{"formula": "Sc₆PdP₂Se₃", "sg": "C2/m, monoclinic", "xc": "r²SCAN", "V/N [Å³ per atom]": 20}
{"formula": "ordered Rb₀.₅K₀.₅MnBr₃", "sg": "C2/c, monoclinic", "xc": "r2SCAN+U+rVV10", "V/N [Å³ per atom]": 35}
{"formula": "C₁₅H₅BBr₂Cl₄F₂N₂O", "sg": "P1̄, triclinic", "xc": "r2SCAN+rVV10", "V/N [Å³ per atom]": 14}
{"formula": "VCuZn6", "sg": "P4/mmm", "xc": "r²SCAN", "V/N [Å³ per atom]": 14}
{"formula": "Ba₆As₂PS", "sg": "P2₁/c, monoclinic", "xc": "r2SCAN+rVV10", "V/N [Å³ per atom]": 38}
{"formula": "SrCa2Pd8Pt", "sg": "R-3m", "xc": "r²SCAN", "V/N [Å³ per atom]": 19}
{"formula": "Ba5Mg4Ga", "sg": "P4/mmm", "xc": "r²SCAN", "V/N [Å³ per atom]": 40}
{"formula": "Ba₂PtAg", "sg": "P2₁/m, monoclinic", "xc": "r²SCAN", "V/N [Å³ per atom]": 32}
{"formula": "Tl₃AgCr₄O₁₄", "sg": "C2/c, monoclinic", "xc": "r²SCAN", "V/N [Å³ per atom]": 16}
{"formula": "LiThPt", "sg": "P4/nmm, tetragonal", "xc": "r²SCAN", "V/N [Å³ per atom]": 22}
{"formula": "TbB₄", "sg": "P4/mbm, tetragonal", "xc": "r²SCAN", "V/N [Å³ per atom]": 10, "experimental value": "volume = 10.22 Å³/atom (diffraction)"}
{"formula": "Na5Tl2O5", "sg": "C2/m", "xc": "r²SCAN", "V/N [Å³ per atom]": 15}
{"formula": "Rb₂SiTe₂S", "sg": "P1̄, triclinic", "xc": "r2SCAN+rVV10", "V/N [Å³ per atom]": 37}
{"formula": "Y₂GaSi", "sg": "P2₁/m, monoclinic", "xc": "r²SCAN", "V/N [Å³ per atom]": 23}
{"formula": "MgCuAu₃", "sg": "C2/c, monoclinic", "xc": "r²SCAN", "V/N [Å³ per atom]": 16}
{"formula": "FeTa₂Se₆", "sg": "C2/m, monoclinic", "xc": "r2SCAN+rVV10", "V/N [Å³ per atom]": 22}
{"formula": "CePaMoO₆", "sg": "P3̄1c, trigonal", "xc": "r2SCAN+U", "V/N [Å³ per atom]": 14}
{"formula": "CsMnSbS₃", "sg": "Cmcm, orthorhombic", "xc": "r2SCAN+rVV10", "V/N [Å³ per atom]": 27}
{"formula": "Na₂BeBr₄", "sg": "Pnma, orthorhombic", "xc": "r2SCAN+rVV10", "V/N [Å³ per atom]": 27}
{"formula": "CuMnIn2Te4", "sg": "I-42m", "xc": "r2SCAN+rVV10", "V/N [Å³ per atom]": 32}
{"formula": "AgTeF5", "sg": "C2/c", "xc": "r²SCAN", "V/N [Å³ per atom]": 18}
{"formula": "KLiCdO₂", "sg": "C2/m, monoclinic", "xc": "r²SCAN", "V/N [Å³ per atom]": 15}
{"formula": "CaMg₅Ag₆", "sg": "Immm, orthorhombic", "xc": "r²SCAN", "V/N [Å³ per atom]": 19}
{"formula": "La5P4S", "sg": "Immm", "xc": "r2SCAN+rVV10", "V/N [Å³ per atom]": 27}